Simulation summary

Calculations on CdHgTe2 (space group P-4m2) (-1% biaxial strain in the (100) plane) with SevenNet-0+D3(BJ) (machine-learned potential) yield a volume of 34.8 Å³ per atom. Calculations on ferrous telluride (FeTe) (space group Cmme) with rev-vdW-DF2 yield a volume of 21.8 Å³ per atom. Experimentally, FeTe (P63/mmc) has a volume of 17.67 Å³/atom (diffraction). Calculations on beta-iron monoboride (space group Pnma) (+1.6% biaxial strain parallel to (001), zero out-of-plane strain) with DFT (LDA) yield a density of states within about 0.2 eV of the Fermi level of 0.856 states/eV per atom, a spin polarisation near the Fermi level of -76.53 % and a largest spin moment on one atom of 1.151 μB. Experiment gives unstrained FeB (Pnma) an ordered moment of 1.1 μB (for Fe, 4 K, magnetisation). With DFT-PBEsol, we obtain for Mg₂SnGeO₆ (space group R3) an energy of formation of -2.22 eV per atom. Calculations on RbCuTaN₂ (space group P-4m2) with MACE-MPA-0 (machine-learned potential) yield a volume of 18.0 Å³ per atom. Calculations on a sheet of HfZrSeS3O2 (+2% biaxial strain in its plane) with DFT (LDA) yield a calculated band gap of 1.22 eV. Calculations on In2GaAl2P5 (space group R3m) (+3.6% uniaxial strain along [1-100], other dimensions held) with DFT (r2SCAN) (remark: without LO-TO splitting) yield a top optical phonon of 448 cm⁻¹. Calculations on Al3PAs2 (space group P3m1) with PBE+D3(BJ) yield a bulk modulus of 78 GPa. With DFT-PBEsol, we obtain for Hf₂ZrSiO₈ (space group C222) a volume of 12.5 Å³ per atom. Calculations on Y2AlSi2 (space group Immm) with DFT-PBEsol yield a volume of 19.8 Å³ per atom. Experiment gives it a volume of 20.17 Å³/atom (diffraction). Calculations on KBiTi₂O₆ (space group Amm2) with DFT-PBE yield an energy of formation of -2.45 eV per atom. Calculations on Zr₃Ge₃N₈ (space group R3) with DFT (r2SCAN) yield a mean electron mass of 2.03 electron masses. Calculations on Sc₆NiTe₂ (space group P-62m) with revPBE yield a calculated band gap of 0.00 eV. In the lab, it shows a band gap of 0 eV (a metal, no gap). Calculations on TiV3O8 (space group Cm) (-3.6% biaxial strain in the (001) plane) with DFT (r2SCAN) yield a longest distance from V to its first shell of neighbours of 2.072 Å and a strain normal to the (001) plane of 4.611 %. Calculations on ZrMoCoSi₂ (space group I-4m2) ((001) biaxial strain, ε = +0.5%) with DFT-PBEsol yield a calculated band gap of 0.00 eV. With DFT-PBEsol, we obtain for TeMoO₆ (space group Pmm2) an energy of formation of -1.39 eV per atom. Calculations on a two-dimensional structure of niobium(IV) selenide (NbSe₂) with DFT-PBE yield a lowest optical phonon at the zone centre (negative if imaginary) of 123.5 cm⁻¹. Calculations on InGaP₂ (space group P3m1) with PW91 yield a volume of 23.7 Å³ per atom. With PET-MAD-S 1.6 (machine-learned potential), we obtain for CsAu₃O₂ (space group P-3m1) (constrained to the CsAg₃O₂ lattice) a lowest optical phonon at the zone centre (negative if imaginary) of 40.11 cm⁻¹. With hybrid DFT (HSE06), we obtain for KEuHfNbO₆ (space group F-43m) a largest spin moment on one atom of 6.882 μB. Calculations on SrCaSn₂O₆ (space group I-42m) with DFT-PBEsol (remark: doubtful) yield a hole mass (harmonic mean over directions) of 1.534 m_e. Calculations on HfRuN₂ (space group P4/mmm) with PET-OMat-S (machine-learned potential) (remark: without LO-TO splitting) yield a top optical phonon of 492 cm⁻¹. Calculations on 2H-gallium(III) antimonide (-1% uniaxial strain parallel to [11-20]) with DFT-PBEsol yield a mean transverse strain of 0.251 %. Calculations on Rb₂ZnSeSO₆ (space group R-3m) with DFT-PBE yield a volume of 16.4 Å³ per atom.